DFT results

When F₅Mn₃O in P1̄, #2 (+3% biaxial strain in the (001) plane) is calculated with PBEsol (remark: not the ground state), the density of states within about 0.4 eV of the Fermi level is 0.182 states/eV per atom, the spin polarisation near the Fermi level is 99.92 %, the largest spin moment on one atom is 4.101 μB, the energy relative to the unstrained cell is 10.37 meV/atom and the mean in-plane stress, positive in tension is 4.379 GPa. When SSeSn in C2/m, #12 is calculated with rev-vdW-DF2 (remark: doubtful), the mean electron effective mass is 0.32 m_e. When Ru2CoNiAl4 in R-3m is calculated with PBE, the density of states within about 0.2 eV of the Fermi level is 0.207 states/eV per atom. We ran SCAN on RuRhAl2 in P2/m and found that its theoretical band gap is 0.00 eV. We ran r2SCAN on N₆Nb₂Ti₃Zr in P4/mmm, #123 (+4.5% uniaxial strain along [100]) and found that its lattice constant c is 12.98 Å, its density is 6.566 g/cm³, its mean distance to the nearest neighbour is 2.116 Å, its shortest distance from Nb to its first shell of neighbours is 2.125 Å, its longest distance from Nb to its first shell of neighbours is 2.310 Å and its mean transverse strain is -1.180 %. When Cd₃Se₂Te₂Zn in P3m1, #156 (-4.5% uniaxial strain along [0001]) is calculated with Stillinger-Weber (force field), the lowest optical phonon at the zone centre (negative if imaginary) is 42.39 cm⁻¹. When geikielite (MgO₃Ti) in R3̄, #148 is calculated with PET-MAD-S 1.6+D3(BJ) (machine-learned potential), the volume is 10.1 Å³/atom. Experiment gives it a volume of 10.25 Å³/atom (diffraction). When rock-salt BaSe in Fm-3m is calculated with GW (G₀W₀@PBE), the theoretical smallest direct gap is 3.311 eV. Experiment gives BaSe (Fm-3m) a smallest direct gap of 3.66 eV (NaCl structure, 2 K, at X). We ran MACE-MPA-0+D3(BJ) (machine-learned potential) on SSiZr in P4/nmm, #129 (+2.4% biaxial strain in the (001) plane) and found that its energy relative to the unstrained cell is 21.63 meV/atom and its mean in-plane stress, positive in tension is 8.618 GPa. When ordered In₀.₅Al₀.₅N in P3m1, #156 (+3% uniaxial strain along [0001]) is calculated with PBE, the theoretical band gap is 0.38 eV. Experiment gives In0.5Al0.5N (alloy, wurtzite, P63mc) an optical gap of 2.56 eV (film, sputtered on sapphire, degenerate n-type 10^20-10^21 cm-3, Burstein-Moss shifted). When Se in P3121 is calculated with PBEsol (remark: without LO-TO splitting), the highest zone-center phonon frequency is 201 cm-1. Measurements on it find a highest zone-centre phonon of 237 cm⁻¹ (Raman-active A1 mode). When TaNbP2 in Imm2 (+2.4% biaxial strain in the (010) plane, other dimensions held) is calculated with r2SCAN, the lowest optical phonon at the zone centre (negative if imaginary) is 149.8 cm⁻¹. When Al₂Au₂Pr in P4/nmm, #129 (+1.5% biaxial strain in the (110) plane) is calculated with SevenNet-l3i5 (machine-learned potential), the volume is 21.0 Å³/atom. When Mg3Zn2O5 in R-3m (+2.25% shear strain between [1-100] and [11-20]) is calculated with rigid-ion Morse (force field), the energy relative to the unstrained cell is 1.568 meV/atom and the shear stress is 2.389 GPa. We ran PBE+D3(BJ) on Mo₃S₆Se₂Ta in P3m1, #156 (-4.5% biaxial strain in the (0001) plane, other dimensions held) and found that its mean distance to the nearest neighbour is 2.408 Å, its shortest distance from Mo to its first shell of neighbours is 2.371 Å and its longest distance from Mo to its first shell of neighbours is 2.503 Å. We ran WC on Ge₂S₃Sn in Immm, #71 and found that its formation energy is -0.38 eV/atom.